A neutral vacant S site (Va$_\text{S}$) in SrAs$_{2}$S$_{4}$ [P1] was studied in r²SCAN, where its change in total supercell magnetisation on introducing a vacancy equals 0.00 μ_B.

Within r²SCAN, ZrFeAl [Amm2] is found to have a lowest antisite pair formation energy of 0.02 eV.

ordered CaHf$_{0.75}$Ti$_{0.25}$O$_{3}$ [I4mm] was studied in r²SCAN+rVV10, where its ΔH$_{f}$ equals -3.53 eV atom⁻¹.

A substitutional Fe dopant (Fe$_\text{C}$) in diamond (carbon) was studied in r²SCAN, against HSE06's band edges, where its donor level below the CBM equals 4.80 eV, its acceptor ionization energy ΔE$_{A}$ from the valence band edge equals 4.20 eV and its depth of the defect's deepest level from the nearer band edge equals 1.10 eV.

Within r²SCAN, a neutral vacant Se site (Va$_\text{Se}$) in ordered Cd$_{0.5}$Zn$_{0.5}$Se [P$\bar{4}$m2] is found to have a change in total supercell magnetisation on introducing a vacancy of 0.00 μ_B.

the Heusler Ni$_{2}$TiGa(110) surface [Fm$\bar{3}$m] (without spin polarization) was studied in r²SCAN, where its electron work function equals 4.35 eV.

Within r²SCAN, the ordered Hf$_{1.5}$Ti$_{0.5}$N(120) surface [Amm2] is found to have a surface formation energy of 2.20 J/m2.

Within r²SCAN, La$_{2}$Te$_{4}$O$_{11}$ [C2/c] is found to have a cell volume per atom of 16.1 Å^3/atom. In the lab, La2Te4O11 (C2/c) shows a volume of 15.78 Å³/atom (diffraction).

Within r²SCAN, the (221) surface of Pd5InAl2 [Cmmm] is found to have a surface formation energy of 1.29 J/m2.

The (110) surface of Ti2RuIr [Fm-3m] was studied in r²SCAN+rVV10, where its surface formation energy equals 2.34 J/m2.

orthorhombic Ba2SiO4 [Pnma] was studied in G0W0 with the Bethe-Salpeter equation (from r²SCAN), where its calculated optical gap E$_{opt}$ from G_0W_0 plus the Bethe-Salpeter equation equals 6.87 eV, its lowest direct excitonic transition energy from G₀W₀ and the Bethe–Salpeter equation equals 6.87 eV and its calculated exciton binding energy E$_{b}$ accounted for in the optical band gap equals 0.61 eV.

TiMn$_{2}$Al$_{5}$ [I4/mmm] was studied in r²SCAN, quasi-harmonic to first order, where its r²SCAN orientation-averaged coefficient of linear thermal expansion at 300 K equals 12.2 ppm/K, its mean α$_{L}$ (r²SCAN, 300–1000 K) equals 13.5 ppm/K, its r2SCAN Grüneisen parameter γ at 300 K equals 1.53 and its r2SCAN thermal pressure coefficient at 300 K equals 3.83 MPa/K.

Fe$_{4}$Ti$_{2}$O$_{9}$ [Cc] was studied in HSE, where its calculated electronic band gap equals 1.10 eV.

Mg$_{2}$Al$_{2}$Se$_{3}$S$_{2}$ [P$\bar{3}$m1] was studied in optB86b-vdW, where its magnetic moment equals 0.00 μB per atom.

Within r²SCAN, Ti$_{2}$NbTl [P4/mmm] is found to have a magnetic moment of 0.00 μB per atom.

the La$_{3}$Ni$_{2}$Ga$_{3}$(001) surface [C2/m] (without spin polarization) was studied in r²SCAN, where its electron work function equals 2.80 eV.

AgTh$_{4}$Se$_{3}$ [I4/mmm] (elements: metals) was studied in r²SCAN+rVV10 (remark: another defect is cheaper), where its lowest antisite pair formation energy equals 5.36 eV.

Ga$_{2}$GeS [Pna2$_{1}$] was studied in HSE, where its calculated electronic band gap equals 1.64 eV.

Within r²SCAN+rVV10, magnesium indium sulfide [P4$_{1}$22] is found to have a magnetic moment of 0.00 μB per atom.

δ-uranium trioxide was studied in r²SCAN, where its magnetic moment equals 0.00 μB per atom.

Within HSE, Hg$_{3}$TeI$_{4}$ [I$\bar{4}$m2] is found to have a calculated direct gap E$_{g}$^dir of 1.41 eV and a calculated band gap including spin-orbit coupling of 1.11 eV.

Within r²SCAN, the LuScN$_{2}$(10$\bar{1}$4) surface [R$\bar{3}$m] is found to have a surface formation energy of 1.32 J/m2.

3R β-CuSCN [R3m] was studied in r²SCAN (remark: no self-trapped carrier was found), where its energy gain upon hole self-trapping equals 0.00 eV.

LiCaMgSiN$_{3}$ [C2/m] was studied in r²SCAN+rVV10, where its modulus of rigidity (G) equals 73 GPa and its Young's modulus equals 181 GPa.